r2SCAN meta-GGA gives NaPb (space group #166) a volume of 28.5 Å³ per atom. Experiment gives NaPb (I41/acd) a volume of 31.04 Å³/atom (diffraction).

HSE06 hybrid DFT predicts that Al(CO3)(OH)·H2O (space group #9) has a volume of 8.9 Å³ per atom.

r2SCAN meta-GGA predicts that EuPd2Sn2 (space group #129) has a volume of 22.7 Å³ per atom.

r2SCAN+rVV10 predicts that BaLaTl2 (space group #225) has a volume of 34.0 Å³ per atom.

r2SCAN meta-GGA gives Cu3Mn2O6 (space group #12) a volume of 12.3 Å³ per atom.

r2SCAN+rVV10 predicts that gamma-GeSe (space group P63mc) has a volume of 23.7 Å³ per atom. When GeSe (Pnma) is measured, the volume is 22.91 Å³/atom (diffraction).

r2SCAN+rVV10 predicts that InGeTe3 (space group #162) has a volume of 31.9 Å³ per atom.

r2SCAN+rVV10 gives K5Pb3As3 (space group Pnma) a volume of 34.9 Å³ per atom.

r2SCAN meta-GGA gives Ba2CrRuO6 (space group #166) a volume of 13.2 Å³ per atom.

r2SCAN+U predicts that Li3Fe3Te2O12 (space group #1) has a volume of 10.6 Å³ per atom.

DFT (PBE) gives AgF5 (space group #14) a volume of 17.1 Å³ per atom.

r2SCAN meta-GGA gives Cs2Se3 (space group Cmc21) a volume of 39.1 Å³ per atom. As measured, Cs2Se3 (Cmc21) has a volume of 37.86 Å³/atom (diffraction).

r2SCAN meta-GGA predicts that Si7P3H13 (space group #1) has a volume of 19.6 Å³ per atom.

r2SCAN meta-GGA predicts that Mg2CoH5 (space group #63) has a volume of 8.0 Å³ per atom.

r2SCAN+rVV10 predicts that Bi2TiO5 (space group #107) has a volume of 16.8 Å³ per atom.

r2SCAN meta-GGA predicts that Zr2AgIn (space group #139) has a volume of 21.1 Å³ per atom.